DFT results

Formula; Symmetry; System; Theory; Remark; Result; experiment
Si2CGe; P3m1; -; WC; -; "density of states within about 0.2 eV of the Fermi energy 0.242 states/eV per atom; mean carrier speed at the Fermi energy 5.408 10⁵ m/s"; -
monoclinic tricobalt tetraselenide(001); -; thickness t = 5.4 Å; GGA-PBE; -; "density of states within about 0.2 eV of the Fermi energy 0.860 states/eV per atom; spin polarisation in the vicinity of the Fermi level 0.44 %; max. atomic spin moment m_s 0.736 μB"; -
PbSi2Ge3; No. 44; -; GGA-PBEsol; -; density of states within about 0.2 eV of the Fermi energy 0.068 states/eV per atom; -
IrCoAl2; Fm-3m; (110) surface, 16.5 Å film; RPBE; -; density of states within about 0.2 eV of the Fermi energy 0.369 states/eV per atom; -
AuInSn(0001); No. 166; thickness t = 15.3 Å; PBE+D3(BJ); -; density of states within about 0.2 eV of the Fermi energy 0.408 states/eV per atom; -
W3NbSe2Te6; Pm; sheet, 2 layers; r2SCAN+rVV10; -; density of states within about 0.2 eV of the Fermi energy 0.240 states/eV per atom; -
ruthenium metal (Ru); -; (10-10) slab, thickness t = 7.0 Å; GGA-PBE; -; density of states within about 0.2 eV of the Fermi energy 1.462 states/eV per atom; -
tetragonal zirconium trialuminide(100); -; thickness t = 10.0 Å; GGA-PBE; -; density of states within about 0.2 eV of the Fermi energy 0.426 states/eV per atom; -
RuNiGe2; No. 4; -; GGA-PBE; doubtful; density of states within about 0.2 eV of the Fermi energy 0.196 states/eV per atom; -
manganese phosphide (MnP); No. 62; -; GGA-PBEsol; -; "density of states within about 0.2 eV of the Fermi energy 0.613 states/eV per atom; spin polarisation in the vicinity of the Fermi level -26.51 %; max. atomic spin moment m_s 1.308 μB"; ordered moment = 1.3 μB (for Mn)
Ga2CO; No. 156; -; BLYP; -; density of states within about 0.2 eV of the Fermi energy 0.131 states/eV per atom; -
elemental silver (Ag); -; -; GGA-PBE; doubtful; density of states within about 0.2 eV of the Fermi energy 0.276 states/eV per atom; -
GaCCl; No. 164; 2D sheet, 2 ML; rev-vdW-DF2; -; density of states within about 0.2 eV of the Fermi energy 0.123 states/eV per atom; -
HfCoNiSi2(010); No. 12; thickness t = 7.4 Å; r2SCAN+rVV10; -; density of states within about 0.2 eV of the Fermi energy 0.837 states/eV per atom; -
ordered Zr0.5Ti0.5Cu(110); No. 123; thickness t = 4.4 Å; GGA-PBE; -; "density of states within about 0.2 eV of the Fermi energy 1.460 states/eV per atom; spin polarisation in the vicinity of the Fermi level 6.92 %; max. atomic spin moment m_s 0.460 μB"; -
PtNiGeSi; No. 31; -; GGA-PBEsol; -; density of states within about 0.2 eV of the Fermi energy 0.269 states/eV per atom; -
MoP; P-6m2; (11-20) surface, 6.4 Å film; GGA-PBE; -; density of states within about 0.2 eV of the Fermi energy 0.758 states/eV per atom; -
V2SbTeS; No. 11; -; GGA-PBEsol; -; density of states within about 0.2 eV of the Fermi energy 0.568 states/eV per atom; -
LaYSb2(11-20); No. 166; thickness t = 9.0 Å; GGA-PBEsol; doubtful; density of states within about 0.2 eV of the Fermi energy 0.253 states/eV per atom; -
Mo; Im-3m; (001) surface, 9.5 Å film; GGA-PBE; -; density of states within about 0.2 eV of the Fermi energy 0.978 states/eV per atom; -
Zr2NbC2N(10-10); No. 164; thickness t = 11.2 Å; GGA-PBE; -; density of states within about 0.2 eV of the Fermi energy 0.376 states/eV per atom; -
rock salt lanthanum phosphide; -; -; GGA-PBEsol; doubtful; density of states within about 0.2 eV of the Fermi energy 0.101 states/eV per atom; -
PTaC2; R3m; -; GGA-PBEsol; -; "density of states within about 0.2 eV of the Fermi energy 0.730 states/eV per atom; mean carrier speed at the Fermi energy 2.581 10⁵ m/s"; -
CoNi2Si6; P-3m1; (10-10) surface, 6.6 Å film; r²SCAN; doubtful; density of states within about 0.2 eV of the Fermi energy 0.491 states/eV per atom; -
ordered Ta0.5Nb0.5C(11-20); No. 187; thickness t = 3.7 Å; GGA-PBEsol; -; density of states within about 0.2 eV of the Fermi energy 0.308 states/eV per atom; -
LiPd2Sb(110); No. 225; thickness t = 6.8 Å; GGA-PBE; -; density of states within about 0.2 eV of the Fermi energy 0.373 states/eV per atom; -
AlB2-type hafnium diboride(11-20); No. 191; thickness t = 4.7 Å; r²SCAN; -; density of states within about 0.2 eV of the Fermi energy 0.355 states/eV per atom; -
1T-titanium diselenide; -; 2D sheet, 2 ML; rev-vdW-DF2; -; density of states within about 0.2 eV of the Fermi energy 0.306 states/eV per atom; -
PtAl; No. 123; -; LDA; -; "density of states within about 0.2 eV of the Fermi energy 0.360 states/eV per atom; mean carrier speed at the Fermi energy 8.570 10⁵ m/s"; -
IrCu5Al4; No. 12; -; GGA-PBEsol; -; density of states within about 0.2 eV of the Fermi energy 0.358 states/eV per atom; -
Hf2CN(10-10); No. 164; thickness t = 10.9 Å; r²SCAN; -; density of states within about 0.2 eV of the Fermi energy 0.449 states/eV per atom; -
IrCu(11-20); No. 187; thickness t = 8.0 Å; GGA-PBE; -; density of states within about 0.2 eV of the Fermi energy 1.055 states/eV per atom; -